Calculated properties

Calculations on orthorhombic Pt2AgCu5 (Cmmm) with SevenNet-l3i5 (machine-learned potential) yield a bulk modulus of 163 GPa.
Calculations on rhombohedral Ca8ZnSnO10 (R-3m) with MACE-MPA-0 (machine-learned potential) yield a bulk modulus of 109 GPa.
Calculations on rhombohedral ordered AlSe0.5S0.5 (R3m) with PBEsol+D3(BJ) yield a bulk modulus of 38 GPa.
With PBE+D3(BJ), we obtain for trigonal HfPI (P3m1) a bulk modulus of 33 GPa.
With r²SCAN+rVV10, we obtain for trigonal Sn3BrI5 (P3m1) a bulk modulus of 15 GPa.
With PET-OMat-S (machine-learned potential), we obtain for PrMnO2S (P4/mmm) a bulk modulus of 120 GPa.
Experiment gives Mg2GeO4 (Pnma) a bulk modulus of 120 GPa (Brillouin spectroscopy). With MACE-MPA-0 (machine-learned potential), we obtain for Mg2GeO4 (P-3m1) a bulk modulus of 108 GPa.
With PET-OMat-S (machine-learned potential), we obtain for MnCo3 (R-3m) a bulk modulus of 155 GPa.
With SevenNet-0 (machine-learned potential), we obtain for monoclinic InGaScAlS6 (Cm) a bulk modulus of 58 GPa.
Calculations on WGe (P-6m2) with PET-OMat-S (machine-learned potential) yield a bulk modulus of 206 GPa.
With PET-MAD-S 1.6 (machine-learned potential), we obtain for W2MoSe9 (Cmmm) a bulk modulus of 65 GPa.
Calculations on tetragonal Au2BrF (I4_1md) with SevenNet-0+D3(BJ) (machine-learned potential) (remark: doubtful: it relaxed to a cell whose proportions differ from the given one's by over 8%) yield a bulk modulus of 30 GPa.
With MACE-MPA-0+D3(BJ) (machine-learned potential), we obtain for trigonal ordered Hf0.6Zr0.4S2 (P-3m1) a bulk modulus of 46 GPa.
With SevenNet-l3i5 (machine-learned potential), we obtain for cubic SrHg (Pm-3m) a bulk modulus of 29 GPa.
Calculations on cubic LaGe3 (Pm-3m) with DFT-LDA yield a bulk modulus of 83 GPa.
Calculations on ScAl3O6 (R-3) with DFT (PBEsol) yield a bulk modulus of 187 GPa.
Calculations on KCaF3 fluoroperovskite (Pm-3m) with DFT (PBEsol) yield a bulk modulus of 53 GPa.
Calculations on monoclinic YScAl2N4 (P2/m) with PET-OMat-S (machine-learned potential) yield a bulk modulus of 201 GPa.
With SevenNet-l3i5 (machine-learned potential), we obtain for orthorhombic NbHf3O8 (C222) a bulk modulus of 180 GPa.
Calculations on orthorhombic GaAlAsSb (Pmm2) with DFT (PBEsol) yield a bulk modulus of 60 GPa.
With SevenNet-l3i5 (machine-learned potential), we obtain for hexagonal TaWCo6 (P-6m2) a bulk modulus of 290 GPa.
When HAlO2 (Pnma) is measured, the bulk modulus is 145.3 GPa (ultrasonics by Haussühl). Calculations on alpha-HAlO2 with DFT (PBE) yield a bulk modulus of 142 GPa.
With PET-OMat-S (machine-learned potential), we obtain for Ti5RhAl10 (P4mm) a bulk modulus of 112 GPa.
Calculations on orthorhombic FeCoPt (Imm2) with EAM (force field) yield a bulk modulus of 194 GPa.